Simulation summary

AM05 predicts that Br2K (C2/m, monoclinic) (+3% biaxial strain in the (100) plane) has a lowest optical phonon frequency at Γ (imaginary shown as negative) of 25.83 cm-1.

DFT (PBEsol) predicts that Mg3Ti2 (R-3m) has a formation energy per atom of 0.07 eV per atom.

PBEsol0+SOC gives As2Ga5P2Sb (R3m, rhombohedral) (+0.5% biaxial strain in the (10-10) plane) a calculated minimum vertical band gap of 0.950 eV, a total energy per atom referenced to zero strain of 0.603 meV atom⁻¹ and a ⟨σ_∥⟩ (tension positive) of 0.848 GPa.

DFT (PBEsol) gives CHfLa (Pmmn, orthorhombic) a lowest optical phonon frequency at Γ (imaginary shown as negative) of 87.95 cm-1, an electron-phonon coupling constant λ of 0.466 and an electron mean free path (EMFP) at room temperature of 3.498 nm.

r2SCAN meta-GGA predicts that CdHg2Zn2O5 (R3m) has a unit-cell edge length a of 3.378 Å, a lattice parameter c of 44.51 Å, a volumetric mass density of 8.203 g/cm³ and an average nearest-neighbor distance ⟨d_NN⟩ of 2.043 Å.

DFT-LDA predicts that Cs2O6OsSr (Fm-3m, cubic) has a lowest optical phonon frequency at Γ (imaginary shown as negative) of 86.72 cm-1.

DFT (PBEsol) predicts that SSe4Sr5 (I4/mmm, tetragonal) (at 4 GPa) has a lowest optical phonon frequency at Γ (imaginary shown as negative) of 41.39 cm-1, an average ε_∞ of 5.508, a static refractive index n(0) averaged over directions of 2.347 and an optical birefringence (extraordinary minus ordinary) of -0.003.

r2SCAN meta-GGA gives AuBaSn (P63/mmc, hexagonal) (+1.5% biaxial strain in the (11-20) plane, other dimensions held) a lowest optical phonon frequency at Γ (imaginary shown as negative) of 36.75 cm-1.

MS-PBEl gives FPdS2 (C2221, orthorhombic) a cell volume per atom of 16.9 Å³/atom.

r2SCAN+rVV10 predicts that CoGeNb (P4/nmm, tetragonal) has a cell volume per atom of 14.0 Å³/atom.

r2SCAN meta-GGA gives NaAlSe2 (R-3m) a cell volume per atom of 20.9 Å³/atom. Experiment gives NaAlSe2 (C2/c) a volume of 24.88 Å³/atom (diffraction).

PET-OMAD-S (machine-learned potential) gives Li5AuO2Te (P4/mmm) (remark: without LO-TO splitting) a highest-frequency Γ mode without LO–TO splitting of 595 cm-1.

AM05 gives C6NbVW4 (P-6m2, hexagonal) a cell volume per atom of 10.2 Å³/atom.

DFT (PBEsol) gives La2CrMoO8 (C2) a volumetric mass density of 5.777 g/cm³, an average nearest-neighbor distance ⟨d_NN⟩ of 1.889 Å, a unit-cell edge length a of 7.216 Å, a b-axis length of 11.61 Å, a lattice parameter c of 5.092 Å and a lattice parameter β (conventional cell) of 131.7 °.

PBEsol+D3(BJ) gives Al2Ga3N4Sb (R3m, rhombohedral) (remark: doubtful) an electronic density of states near the Fermi level (within about 0.2 eV) of 0.146 states/eV per atom.

DFT (PBEsol) predicts that CoZnSb (F-43m) has an elastic Debye temperature θ_D of 297.2 K.

PET-OMAD-S (machine-learned potential) predicts that TlRbBi2S4 (C2) has a formation energy per atom of -0.54 eV per atom.

LDA (VWN) gives Au2CdScSi2 (P-6m2, hexagonal) an electronic density of states near the Fermi level (within about 0.2 eV) of 0.319 states/eV per atom.

r2SCAN meta-GGA predicts that Al3Ga4N7 (R3m, rhombohedral) (on the lattice of Sc4Al3N7) (remark: without LO-TO splitting) has a highest-frequency Γ mode without LO–TO splitting of 701 cm-1.

DFT (PBEsol) gives Cs3RbS2 (P-4m2) (at 0.5 GPa) a cell volume per atom of 40.4 Å³/atom.

Stillinger-Weber (force field) predicts that CdHgSSe3Zn2 (Cm, monoclinic) has a polycrystalline transverse sound velocity of 2.171 km s⁻¹ and an elastic Debye temperature θ_D of 248.8 K.

DFT (PBEsol) gives ZnC4H4SeS3 (P1, triclinic) (remark: without LO-TO splitting) a highest-frequency Γ mode without LO–TO splitting of 2961 cm-1.

r2SCAN meta-GGA gives BaCa2F6 (Immm, orthorhombic) a cell volume per atom of 15.5 Å³/atom.

r2SCAN meta-GGA predicts that Ca3N3V (Cmcm, orthorhombic) (remark: without LO-TO splitting) has a highest-frequency Γ mode without LO–TO splitting of 776 cm-1.